Simulation summary

[PBE] Sc₂Al in P6₃/mmc: lattice parameter a = 4.900 Å, lattice constant c = 6.160 Å [measured: a = 4.888, c = 6.166 Å (Ni2In type, powder, X-ray diffraction)]
[PBEsol] Ba₂GeSe₂Te₂ in P2₁/m, I substitutional on Te (site 2 of 2), 1 of 8 replaced: lattice parameter a = 7.312 Å, b lattice parameter = 7.155 Å, lattice constant c = 9.254 Å, avg. dopant–NN distance = 3.054 Å, ΔV_atom/V_atom = -0.247 %
[PBEsol] Ca3SiO in Imma: lattice parameter a = 6.592 Å, b lattice parameter = 9.322 Å, lattice constant c = 6.614 Å [measured: a = 6.67, b = 9.43, c = 6.67 Å (powder X-ray diffraction, on the paper's own axes)]
[rVV10] SnWS2TeSe in P3m1: lattice parameter a = 3.579 Å, lattice constant c = 12.76 Å, density = 6.724 g/cm^3, average nearest-neighbor distance = 2.633 Å, mean separation ⟨d⟩ between selenium and its 3 closest neighbors = 2.754 Å, mean separation ⟨d⟩ between tellurium and its 3 closest neighbors = 2.791 Å
[PBEsol] Ti4C3 in R-3m, Hg substituting for Ti (site 2 of 2), 1 in 16: lattice parameter a = 3.527 Å, lattice constant c = 24.44 Å, average of the 4 shortest interatomic distances from the doping site = 2.383 Å, ΔV_atom/V_atom = 1.601 %
[PBE] hexagonal tungsten mononitride in P6̄m2, Nb substitutional on W, 1 of 18 replaced: lattice parameter a = 2.874 Å, lattice constant c = 2.897 Å, average of the 6 shortest interatomic distances from the doping site = 2.220 Å, ΔV_atom/V_atom = 0.270 %
[PBE] thiogallate-type Hg₂SnSe₄: lattice parameter a = 5.929 Å, lattice constant c = 11.98 Å [measured: a = 5.777 Å (thiogallate (defect chalcopyrite))]
[PBEsol] TiSiC₂ in P3m1: lattice parameter a = 3.179 Å, lattice constant c = 15.91 Å
[r²SCAN+D3(BJ)] orthorhombic antimony selenide in Pnma, As substitutional on Se (3-fold site), As doping level: 8.33%: lattice parameter a = 12.21 Å, b lattice parameter = 3.969 Å, lattice constant c = 11.31 Å, average of the 3 shortest interatomic distances from the doping site = 2.703 Å, ΔV_atom/V_atom = -0.719 %
[PBE+D3(BJ)] In₆Se₅S in Cm: lattice parameter a = 16.70 Å, b lattice parameter = 4.013 Å, lattice constant c = 12.42 Å, density = 5.362 g/cm^3, average nearest-neighbor distance = 2.629 Å, ∠(a, c) of the conventional cell = 123.8 °
[r²SCAN+rVV10] ScGeBiTe₄ in R3m, Ga substitutional on Sc, 1 of 4 replaced: lattice parameter a = 4.250 Å, lattice constant c = 41.98 Å, average of the 6 shortest interatomic distances from the doping site = 3.254 Å, ΔV_atom/V_atom = 1.962 %
[PBEsol] Ga2Al3P2As3 in R3m: lattice parameter a = 3.951 Å, lattice constant c = 48.36 Å, density = 3.863 g/cm^3, average nearest-neighbor distance = 2.404 Å, minimum atomic pair distance r_min = 2.368 Å
[PBE] CuGaSSe in Cc: lattice parameter a = 7.813 Å, b lattice parameter = 7.815 Å, lattice constant c = 6.696 Å, density = 4.861 g/cm^3, average nearest-neighbor distance = 2.345 Å, ∠(a, c) of the conventional cell = 125.3 °
[r2SCAN] IrNiGeSi in Pmm2: lattice parameter a = 2.974 Å, b lattice parameter = 3.541 Å, lattice constant c = 5.022 Å, density = 11.04 g/cm^3, average nearest-neighbor distance = 2.423 Å, minimum atomic pair distance r_min = 2.394 Å
[r2SCAN] Ga₄NAs₂Sb in Pmm2, Pb substitutional on Ga (next to 2 N), 1 of 16 replaced: lattice parameter a = 3.903 Å, b lattice parameter = 7.859 Å, lattice constant c = 5.524 Å, average of the 2 shortest interatomic distances from the doping site = 2.657 Å, ΔV_atom/V_atom = 2.534 %
[rVV10] β-lead(II) oxide: lattice parameter a = 5.916 Å, b lattice parameter = 5.565 Å, lattice constant c = 4.853 Å [measured: a = 5.876, b = 5.476, c = 4.743 Å (diffraction, on the paper's own axes)]